Within PET-MAD-S 1.6 (machine-learned potential), Cd2SeTe (P3m1, trigonal) is found to have a lattice thermal conductivity at 300 K, averaged over x, y and z of 3.150 W m⁻¹ K⁻¹, a κph(300 K) perpendicular to the c axis of 3.177 W m⁻¹ K⁻¹, a lattice thermal conductivity κL along c at 300 K of 3.095 W m⁻¹ K⁻¹ and a Tr(κL)/3 at 300 K with zero isotopic mass variance of 3.189 W m⁻¹ K⁻¹. Within PET-OMat-S (machine-learned potential), wurtzite BAs (P63mc) is found to have a lattice thermal conductivity at 300 K, averaged over x, y and z of 850.8 W m⁻¹ K⁻¹, a κph(300 K) perpendicular to the c axis of 909.7 W m⁻¹ K⁻¹, a lattice thermal conductivity κL along c at 300 K of 732.9 W m⁻¹ K⁻¹ and a Tr(κL)/3 at 300 K with zero isotopic mass variance of 958.3 W m⁻¹ K⁻¹. In experiments on BAs (F-43m), the thermal conductivity is 1320 W/(m K) (295 K). In experiments on BAs (zincblende, F-43m), the thermal conductivity is 1260 W/(m K) (single crystal, 298 K, isotopically pure 10B, highest of many spots, time-domain thermoreflectance). Al5GaAs6 (C222, orthorhombic) was studied in PET-MAD-S 1.6+D3(BJ) (machine-learned potential), where its lattice thermal conductivity at 300 K, averaged over x, y and z equals 45.03 W m⁻¹ K⁻¹ and its Tr(κL)/3 at 300 K with zero isotopic mass variance equals 45.48 W m⁻¹ K⁻¹. Al4GaN5 (Immm, orthorhombic) (at 9 GPa) was studied in PET-OMat-S (machine-learned potential), where its lattice thermal conductivity at 300 K, averaged over x, y and z equals 28.96 W m⁻¹ K⁻¹ and its Tr(κL)/3 at 300 K with zero isotopic mass variance equals 29.14 W m⁻¹ K⁻¹.